Computed values

- Ba2Sr4MgIn [P4mm]: DFT-HSE06 (remark: doubtful: it includes the strain energy of another functional's geometry) energy of mixing from BaSr2Mg and BaSr2In in the P4mm structure -7.007 meV/atom
- Mn3Ga2Al [Cmmm], (100) surface, 5.7 Å film: DFT-r2SCAN mean distance to the nearest neighbour 2.653 Å, distance between the film's outermost nuclei 4.144 Å, shortest distance between two atoms 2.643 Å
- RuNi4Al5 [C2/m]: r2SCAN+rVV10 density of states within about 0.2 eV of the Fermi level 0.467 states/eV per atom
- Li3ClI2 [Imm2], (100) surface, 4.3 Å film: DFT-r2SCAN computed smallest direct gap 5.566 eV
- TiTaIn2 [P4/mmm], (110) surface, 4.1 Å film: DFT-r2SCAN surface energy 1.34 J/m2
- cubic copper nitride, Cl_{N} defect, 1 in 8: DFT-r2SCAN (remark: doubtful: two programs disagree under PBEsol) substitution energy 0.32 eV
- La2RuIr3 [P6_3/mmc]: DFT-r2SCAN lattice constant a 5.453 Å, lattice constant c 8.843 Å, density 13.93 g/cm³, mean distance to the nearest neighbour 2.863 Å, shortest distance between two atoms 2.713 Å
- Cs2Cd2SnTe4 [C2/m]: SevenNet-l3i5 (machine-learned potential) lowest optical phonon at the zone centre (negative if imaginary) -32.60 cm⁻¹
- YCoSi [P4/nmm], (100) surface, 7.8 Å film: BEEF-vdW computed band gap 0.00 eV
- WAl12 [Im-3]: HISS (remark: doubtful) density of states within about 0.4 eV of the Fermi level 0.240 states/eV per atom
- Zr3C2N [P-3m1], (10-10) surface, 5.7 Å film: DFT-PBEsol surface energy 3.85 J/m2
- TaPt9Cu2 [P4/mmm], neutral Pt vacancy (site 1 of 4), 24-atom cell: DFT-PBEsol density of states within about 0.4 eV of the Fermi level 0.872 states/eV per atom
- NiIn6Bi2 [P-62m], (10-10) surface, 20.6 Å film: DFT (LDA) (remark: doubtful) density of states within about 0.2 eV of the Fermi level 0.447 states/eV per atom
- Sr2Pt3Sn [R-3m], Na_{Sr} defect, 1 in 8: mTASK density of states within about 0.4 eV of the Fermi level 0.364 states/eV per atom
- Ni3Ga2Al [P-3m1], Si_{Ga} defect, 1 in 12: r2SCAN-L (remark: doubtful: it includes the strain energy of another functional's geometry) substitution energy -0.02 eV
- ordered Ta0.375Nb0.625 [P4/mmm], (110) surface, 4.6 Å film: r2SCAN+D3(BJ)-ATM (remark: doubtful: it includes the strain energy of another functional's geometry) surface energy 2.57 J/m2
- TaVO5 [Pnma], Ge_{O} defect (site 3 of 4), 1 in 20: LDA+U (remark: doubtful: differences from other cells or methods may come from unequal k-meshes, smearings or other settings) largest spin moment on one atom 1.815 μB
- InPd4Sb3, (010) film, about 11 Å thick (on the ordered crystal's own axes): mBEEF (remark: doubtful: the cells may differ in a second way, such as a distortion that only some of them made, so their differences needn't come from the stated change) density of states within about 0.2 eV of the Fermi level 0.651 states/eV per atom
- Cd4SnSe5 [I4/mmm], (100) surface, 8.0 Å film: DFT-HSE06 (remark: doubtful: it includes the strain energy of another functional's geometry) surface energy 0.19 J/m2
- Mg15CuSi8 [Cm]: DFT-PBEsol density of states within about 0.4 eV of the Fermi level 0.257 states/eV per atom
- Rb2InBiBr6 [R3], Sr_{Rb} defect (site 1 of 2), 1 in 6: DFT-r2SCAN net spin moment of the cell 1 μB, largest spin moment on one atom 0.387 μB
- Zr3Pt3AlGa2 [Amm2]: DFT-PBEsol density 10.94 g/cm³, mean distance to the nearest neighbour 2.660 Å, lattice constant a 3.573 Å, lattice constant b 12.34 Å, lattice constant c 7.060 Å, mean distance from Ga to its 4 nearest neighbours 2.631 Å
- reidite (zirconium silicate): N12 shear modulus (Hill average) 112.9 GPa, Young's modulus (Hill average) 293.9 GPa, elastic constant C11 449.6 GPa, elastic constant C12 198.6 GPa, elastic constant C13 155.8 GPa, elastic constant C33 333.8 GPa [experiment: ZrSiO4 (zircon, I41/amd): shear modulus = 98.5 GPa (293 K, resonant ultrasound spectroscopy), Young's modulus = 210 GPa (ceramic, sintered, 5-15% porosity)]
- Zr4SiC2 [P2_1/m], V_{Zr}^{×} defect (16-fold site), 28-atom cell: r2SCAN+D3(BJ)-ATM density of states within about 0.4 eV of the Fermi level 0.474 states/eV per atom
- Rb2MnBr4 [I4/mmm], Cs substituting for Rb, 1 in 8: DFT-PBEsol net spin moment of the cell 0.000 μB, largest spin moment on one atom 4.359 μB
- Ta3Nb3W [Cm]: DFT-PBEsol formation energy -0.02 eV/atom
- rutile germanium dioxide [P4_2/mnm], Ga_{Ge} defect, 1 in 8: DFT-r2SCAN computed widest gap near the Fermi level 2.570 eV, computed gap between filled and empty levels 0.000 eV [experiment: undoped GeO2 (rutile, P42/mnm): band gap = 4.6 eV (single crystal, spectroscopic ellipsometry)]
- ordered Mg0.2Cd0.8Se [Cm]: DFT-HSE06 volume 28.4 Å³/atom
- CaY3 [P-6m2], (11-20) surface, 7.2 Å film: HISS work function 2.88 eV
- La2Pd3IrSn4 [C222], Zn substituting for Pd (4-fold site), 1 in 9: DFT-r2SCAN density of states within about 0.4 eV of the Fermi level 0.525 states/eV per atom
- Mg2InN, (11-20) film, about 8 Å thick (on the ordered crystal's own axes): DFT-PBEsol work function 3.87 eV
- InCoSb [F-43m]: DFT-PBEsol density of states within about 0.4 eV of the Fermi level 0.712 states/eV per atom